perovskite lanthanum tungsten nitride was studied in HSE06 hybrid DFT, where its calculated E_g equals 1.95 eV. Measurements on it find a band gap of 1.2 eV (powder). CdNaCsTe2 (space group P3m1, no. 156) was studied in HSEsol, where its calculated E_g equals 1.39 eV. ordered Au2Te0.3S0.7 (space group P2, no. 3) was studied in HSEsol, where its calculated E_g equals 0.51 eV. AlLiCs2F6 (space group P-3m1, no. 164) was studied in HSE06 hybrid DFT, where its calculated E_g equals 9.12 eV. Within HSE06 hybrid DFT, TlThF5 (space group Cmcm) is found to have a calculated E_g of 5.90 eV. Rb2SeBr6 (space group Fm-3m, no. 225) was studied in r2SCAN+rVV10, where its calculated E_g equals 1.83 eV. WLiRb2Br6 (space group P-6m2, no. 187) was studied in r2SCAN meta-GGA, where its calculated E_g equals 1.21 eV. Within r2SCAN+U, NiBeF5 (space group P1, no. 1) is found to have a calculated E_g of 1.02 eV. Within HSE06 hybrid DFT, NbAcRa2O6 (space group I4/m, no. 87) is found to have a calculated E_g of 4.49 eV. NiPS (space group P21/c, no. 14) was studied in HSE06 hybrid DFT, where its calculated E_g equals 1.30 eV. Within r2SCAN meta-GGA, Fe3RhPd2 (space group Pmm2) is found to have a calculated E_g of 0.00 eV. FeMnSiO4 (space group Cmc21, no. 36) was studied in HSE06 hybrid DFT, where its calculated E_g equals 2.07 eV. Li3PO2F4 (space group Ama2) was studied in an optimally tuned hybrid, where its calculated E_g equals 11.46 eV. Within DFT (PBE), LaCoBN (space group P4/nmm) is found to have a calculated E_g of 0.00 eV. PdF2 (space group I41/amd) was studied in HSE06 hybrid DFT, where its calculated E_g equals 3.42 eV. Within HSE06 hybrid DFT, PbHgBa2 (space group Fm-3m, no. 225) is found to have a calculated E_g of 0.00 eV.